## GeSi7 (space group Cmm2), at 4.5 GPa
DFT (PBE) results
lattice constant a: 3.835 Å
lattice constant b: 9.319 Å
lattice constant c: 9.386 Å
density: 2.666 g/cm³
mean distance to the nearest neighbour: 2.331 Å
shortest distance from Si to its first shell of neighbours: 2.319 Å

## cubic barium titanium oxide, +3% (001) biaxial strain
DFT (PBE) results
calculated smallest direct gap: 1.764 eV
experiment: unstrained BaTiO3 (Pm-3m): band gap = 3.41 eV (thermal gap from high-temperature equilibrium conductivity (above 600 C), conductivity minimum vs PO2)

## Bi2GeMnTe5 (space group P3m1, #156)
DFT (PBEsol) results
calculated band gap: 0.60 eV

## Mg3PdCu8 (space group P-4m2)
revPBE results
remark: doubtful: it includes the strain energy of another functional's geometry
formation energy: -0.14 eV/atom

## tin lead sulfide (SnPbS2) (space group P4/mmm, #123), [110], [001] shear strain component = +1.5%
MACE-MPA-0 (machine-learned potential) results
lowest optical phonon at the zone centre (negative if imaginary): -103.2 cm⁻¹

## wüstite (ferrous oxide), initial space group I4/mmm
SCAN results
remark: doubtful: it includes the strain energy of another functional's geometry
energy relative to the rocksalt structure: -0.38 meV/atom

## W2SSe3 (space group C2/m), +1.5% shear strain between [010] and [100]
GFN1-xTB (tight binding) results
remark: doubtful
mean electron effective mass: 0.61 m_e

## Hf2SSe3 (space group P3m1)
PBE+D3(BJ) results
lowest optical phonon at the zone centre (negative if imaginary): 23.77 cm⁻¹

## AsIn6P5 (space group C222, #21), (001) plane strained biaxially by -2.4%, remaining dimensions unchanged
PET-MAD-S 1.6 (machine-learned potential) results
energy relative to the unstrained cell: 13.57 meV/atom
mean in-plane stress, positive in tension: -3.650 GPa

## Ga3AlAs4 (space group Pm), +4.5% shear strain between [001] and [100]
hybrid DFT (HSE06) results
calculated band gap: 1.14 eV
experiment: Ga0.75Al0.25As (alloy, F-43m): band gap = 1.81 eV (film, 300 K, direct, reflectivity)

## elpasolite-type AgCs2F6In
DFT (PBEsol) results
Poisson's ratio (Hill average): 0.368
longitudinal speed of sound in a polycrystal: 3.453 km/s
transverse speed of sound in a polycrystal: 1.578 km/s
elastic Debye temperature: 201.1 K

## S3SeW2, two-dimensional (2D) nanosheet
LDA+SOC results
ionization energy: 5.58 eV

## Cu2TeSe (space group P-6m2)
RPBE+D3 results
density of states within about 0.2 eV of the Fermi level: 0.579 states/eV per atom

## Be2Li2SSi (space group P4mm, #99)
DFT (PBE) results
formation energy: -0.39 eV/atom

## As6CoO18Sn (space group P1, #1)
DFT (r2SCAN) results
net magnetic moment: 0.12 μB/atom

## strontium zirconium tin oxide (Sr2ZrSnO6) (space group I4/m, #87), (100) plane strained biaxially by -2.4%, remaining dimensions unchanged
HSE06@PBE results
calculated smallest direct gap: 6.501 eV

## La4O12Si2Zr (space group R-3, #148), -0.8% (0001) biaxial strain
DFT (r2SCAN) results
volume: 11.7 Å³/atom

## GeO8Si3 (space group Immm, #71)
HSE06@PBE results
calculated band gap: 5.87 eV

## Sc3AlN (space group Pm-3m)
DFT (PBEsol) results
lowest optical phonon at the zone centre (negative if imaginary): 222.7 cm⁻¹

## CsCaI2Br (space group Pmmm)
GW (G0W0@LDA) results
calculated smallest direct gap: 5.552 eV

## Al2AsP (space group P213, #198)
DFT (PBE) results
bulk modulus: 72 GPa

## In2GaAlSb4 (space group R3m)
DFT (PBE) results
elastic constant C44: 20.50 GPa
Poisson's ratio (Hill average): 0.267
Vickers hardness (empirical estimate): 3.425 GPa
longitudinal speed of sound in a polycrystal: 3.747 km/s
transverse speed of sound in a polycrystal: 2.114 km/s
elastic Debye temperature: 217.7 K

## CN2TeZn6 (space group Pmn21, #31)
DFT (PBE) results
hole mass (harmonic mean over directions): 0.348 m_e

## Ge2PbSe3 (space group P-3m1, #164)
DFT (r2SCAN) results
volume: 24.5 Å³/atom

## ilmenite-type lithium metaarsenate, -0.8% (0001) biaxial strain
GW (G0W0@PBE) results
calculated band gap: 6.32 eV

## nickel titanium (TiNi) (space group P4/nmm, #129), +1% (001) biaxial strain
optB86b-vdW results
volume: 13.5 Å³/atom
experiment: unstrained TiNi (P21/m): volume = 13.73 Å³/atom (diffraction)

## double perovskite strontium magnesium tungstate (space group I4/m, #87), -1% (001) biaxial strain
PET-OMat-S (machine-learned potential) results
energy relative to the unstrained cell: 1.773 meV/atom
mean in-plane stress, positive in tension: -2.235 GPa

## Sn2GeSi (space group Pmm2)
PET-MAD-S 1.6 (machine-learned potential) results
shear modulus (Hill average): 28.52 GPa
Young's modulus (Hill average): 72.65 GPa

## lithium copper fluoride (Li4CuF5) (space group R-3m, #166)
DFT (PBE) results
density: 3.454 g/cm³
mean distance to the nearest neighbour: 2.050 Å
lattice constant a: 2.867 Å
lattice constant c: 37.75 Å
mean distance from the Cu site to its 6 nearest neighbours: 2.325 Å

## barium zirconium titanium oxide (Ba2ZrTiO6) (space group P4/mmm, #123), uniaxially strained by +1% along [001]
PET-OMAD-S (machine-learned potential) results
energy relative to the unstrained cell: 1.050 meV/atom
uniaxial stress, positive in tension: 2.457 GPa

## yttrium palladium boride (YPd4B) (space group P6/mmm, #191)
PET-OMat-S (machine-learned potential) results
remark: without LO-TO splitting
highest zone-center phonon frequency: 587 cm-1

## indium(III) nitride (InN) (space group P63/mmc, #194)
r2SCAN+rVV10 results
bulk modulus: 177 GPa
experiment: InN (wurtzite, P63mc): bulk modulus = 126 GPa